First-principles data

PbNi3Mn4O12 (space group #148) by PBE+U → net magnetization 0.91 μB/atom
Fe3Co2NbO8 (space group #5) by PBE+U → net magnetization 0.00 μB/atom
Ba2RuNbO6 (space group #123) by rSCAN → net magnetization 0.12 μB/atom
cubic perovskite BaRuO3 (space group #221), at 8 GPa by DFT-r2SCAN → net magnetization 0.42 μB/atom [observed: BaRuO3 (3C cubic perovskite, Pm-3m) at ambient pressure: saturation moment per atom = 0.16 μB]
RuNi (space group #123), keeping the RuIr lattice by DFT-PBE → net magnetization 0.00 μB/atom
FeCo3Ni3Ge (space group #99) by DFT-PBEsol → net magnetization 0.93 μB/atom
BiMn2ScO6 (space group #146) by LDA+U → net magnetization 0.80 μB/atom
Li4Cr5O12 (space group #147) by DFT-r2SCAN → net magnetization 0.48 μB/atom